First-principles data

Calculations on potassium bismuth tin sulfide (K2Bi2SnS6) (space group C2/m) with r2SCAN+rVV10 yield an energy of formation of -0.82 eV/atom.
With r2SCAN meta-GGA, we obtain for Ba2Ag3AuGa4 intermetallic (space group P-4m2) a plasma frequency of 4.28 eV, a rms Fermi velocity of 5.35 ×10⁵ m/s, a resistivity times mean free path of 15.6 ×10⁻¹⁶ Ω m², a lowest plasma frequency of 2.82 eV, a highest plasma frequency of 4.85 eV and a resistivity times mean free path along best axis of 11.9 ×10⁻¹⁶ Ω m².
With r2SCAN meta-GGA, we obtain for LaNiGeSi (space group Cmcm) a plasma frequency of 4.22 eV, a rms Fermi velocity of 5.64 ×10⁵ m/s, a resistivity times mean free path of 16.6 ×10⁻¹⁶ Ω m², a lowest plasma frequency of 3.40 eV, a highest plasma frequency of 4.63 eV and a resistivity times mean free path along best axis of 14.2 ×10⁻¹⁶ Ω m².
With r2SCAN+SOC, we obtain for NbWFe4 intermetallic (space group F-43m) an orbital moments (spins along a, W) of -0.071 μB and an orbital moments (spins along a, Fe) of 0.052 μB.
Calculations on strontium titanium oxide (Sr2Ti13O22) (space group C2) with r2SCAN+U shifted to the HSE06 gap yield a refractive index at long wavelengths of 2.60, an electronic permittivity of 6.75, a refractive index at 589 nm of 3.18, a birefringence at long wavelengths of 0.107, a birefringence at 589 nm of 0.568 and an onset of direct absorption at 1 per μm of 1.71 eV.
Calculations on Ti4FeCo3 (space group P4/mmm) with r2SCAN meta-GGA (remark: metallic, and in good metals electrons carry most of the heat) yield a bulk over shear modulus of 1.70, a longitudinal sound speed of 6.43 km/s, a transverse sound speed of 3.69 km/s, a mean sound speed of 4.10 km/s, a Debye temperature of 515 K and a minimum lattice thermal conductivity of 1.4 W/(m K).
Calculations on PdCuZn2 (space group Fm-3m) with r2SCAN meta-GGA yield a states at the Fermi level of 0.30 per eV per atom.
Calculations on cesium rubidium uranium fluoride (Cs2RbUF8) (space group I-4m2) with r2SCAN+U shifted to the HSE06 gap yield a refractive index at long wavelengths of 1.51, an electronic permittivity of 2.29, a refractive index at 589 nm of 1.53, a birefringence at long wavelengths of 0.009, a birefringence at 589 nm of 0.010 and a Abbe number of 54.
With r2SCAN+rVV10, we obtain for C14H6AgN7O3 (space group Cm) a volume of 11.7 Å³/atom. When C14H6AgN7O3 (Cm) is measured, the volume is 12.34 Å³/atom (160 K, diffraction).
With r2SCAN+rVV10, we obtain for yttrium telluride (Y2Te3) (space group Fddd) a hole mass (along a) of 0.49 m_e, a hole mass (along b) of 0.50 m_e and a hole mass (along c) of 0.53 m_e.
Calculations on K2NbO2F3 (space group Pnma) with r2SCAN meta-GGA yield an electron mass (along b) of 0.50 m_e.
Calculations on Ba2TaSe2S2 (space group I4/mmm) with r2SCAN+rVV10 yield a volume of 27.0 Å³/atom.